Computed values

Crystal & Symmetry & Case & Method & Remark & Result & measured \\
\hline
BCo$_2$ & #140 & +1.2% equibiaxial strain in (001) & PET-OMat-S (machine-learned potential) & - & strain-induced change in total energy 3.363 meV atom⁻¹; mean in-plane stress (negative in compression) 5.053 GPa & - \\
hexagonal CdS & - & - & DFT (PBEsol) & - & volume per atom 24.8 Å³ per atom & volume 25.12 Å³/atom (diffraction) \\
BaHOBr & P63mc & - & DFT (PBEsol) & - & incompressibility 31 GPa & - \\
Cs4Cu2PSb & Amm2 & - & hybrid DFT (HSE06) & - & calculated minimum direct band gap 1.825 eV & - \\
CoNi12Cu3 & P4/mmm & - & PET-OMat-S (machine-learned potential) & - & volume per atom 10.9 Å³ per atom & - \\
Nb3Zr2W3 & Immm & - & DFT (r2SCAN) & - & incompressibility 171 GPa & - \\
K2NaNF6 & Fm-3m & - & RPA@r2SCAN & - & E$_f$ -1.60 eV/atom & - \\
CuGa$_2$Sc$_2$ & #38 & - & DFT (PBEsol) & - & N(E) within ~0.2 eV of E$_F$ 0.731 states/eV per atom & - \\
SiW$_2$ & #162 & +2% equibiaxial strain in (0001) & DFT (r2SCAN) & doubtful: two programs disagree under PBEsol & extinction coefficient k at 589 nm 2.514 & - \\
Hf2Pd2GaBi & P-4m2 & - & vdW-DF3-opt1 & - & minimum optical phonon frequency ω$_{min}$ at the Γ point (imaginary modes negative) 86.80 cm-1 & - \\
Mo3RuIrPt & Amm2 & +2.4% uniaxial strain along [001] & DFT (LDA) & - & calculated electronic band gap 0.00 eV & - \\
PbSe$_2$Sn & #123 & keeping the PbSnS$_2$ lattice & DFT (PBEsol) & - & calculated electronic band gap 0.00 eV & - \\
As$_4$Fe$_2$MnMo & #6 & - & PET-OMat-S (machine-learned potential) & - & minimum optical phonon frequency ω$_{min}$ at the Γ point (imaginary modes negative) 114.3 cm-1 & - \\
AsLaSb & #129 & - & DFT (PBEsol) & doubtful & N(E) within ~0.2 eV of E$_F$ 0.721 states/eV per atom & - \\
YTaBi2O8 & Imm2 & - & DFT (PBEsol) & - & electron effective mass 0.64 mₑ & - \\
Pb$_3$SnTe$_4$ & #65 & - & DFT (r2SCAN) & - & volume per atom 34.3 Å³ per atom & - \\
InGaAl2N3P & Ima2 & - & DFT (r2SCAN) & - & E$_f$ -0.66 eV/atom & - \\
Co$_2$Nb$_3$PtSi$_3$ & #156 & - & PBEsol+SOC & - & N(E) within ~0.2 eV of E$_F$ 0.600 states/eV per atom; highest spin magnetic moment among all atomic sites 0.435 μ_B; maximum on-site orbital magnetic moment (absolute value) 0.014 μ_B & - \\
β-brass (CuZn) & - & -1.5% equibiaxial strain in (111) & WC & - & volume per atom 12.1 Å³ per atom & unstrained CuZn (Pm-3m): volume 12.77 Å³/atom (diffraction) \\
Cu$_6$Fe$_2$NiSc$_3$ & #166 & - & PET-OMat-S (machine-learned potential) & - & volume per atom 14.2 Å³ per atom & - \\
Hg3SnS4 & Pm-3m & - & DFT (LDA) & - & incompressibility 97 GPa & - \\
C$_4$H$_{12}$Br$_4$FeP & #216 & - & rVV10 & without LO-TO splitting & maximum zone-center phonon frequency (no LO-TO splitting) 3045 cm-1 & - \\
Al5As2Sb3 & R-3m & - & DFT (PBEsol) & - & calculated electronic band gap 0.00 eV & - \\
Li2MnCl4 & I-4 & spins parallel & hybrid DFT (HSE06) & - & net magnetization 0.71 Bohr magnetons per atom & - \\
CsPo & #55 & +3% equibiaxial strain in (001) & DD-r2SCANH & - & calculated minimum direct band gap 1.662 eV & - \\
ISbSe$_2$Zn & #12 & keeping the CdSbSe$_2$I lattice & hybrid DFT (HSE06) & - & calculated electronic band gap 1.90 eV & - \\
Cs$_3$F$_6$Lu & #225 & - & SCAN+rVV10 & doubtful & hole effective mass (harmonic mean over directions) 4.431 mₑ & - \\
GeRu$_8$ & #139 & - & AM05 & - & calculated electronic band gap 0.00 eV & - \\
O$_6$Pb$_2$ScTa & #123 & - & LAK & doubtful: it includes the strain energy of another functional's geometry & E$_f$ -2.69 eV/atom & - \\
Fe$_3$Zn & #139 & - & DFT (PBEsol) & - & density ρ 8.311 g/cm³; mean nearest-neighbor separation 2.499 Å; lattice constant a 3.760 Å; cell parameter along the c axis 6.583 Å; min. NN distance for Fe 2.499 Å & - \\
CoFeNi$_6$ & #63 & +1% equibiaxial strain in (010) & DFT (PBEsol) & - & N(E) within ~0.4 eV of E$_F$ 1.105 states/eV per atom; spin polarization around the Fermi energy -65.88 %; highest spin magnetic moment among all atomic sites 2.835 μ_B; strain-induced change in total energy 1.639 meV atom⁻¹; mean in-plane stress (negative in compression) 2.539 GPa & - \\
BeSe$_4$TeZn$_4$ & #160 & - & MACE-MPA-0+D3(BJ) (machine-learned potential) & - & isotropic shear modulus μ (Hill approximation) 28.65 GPa; aggregate Young's modulus Y (VRH) 75.02 GPa; C11 113.2 GPa; C12 46.34 GPa; C13 37.13 GPa; C33 122.8 GPa & - \\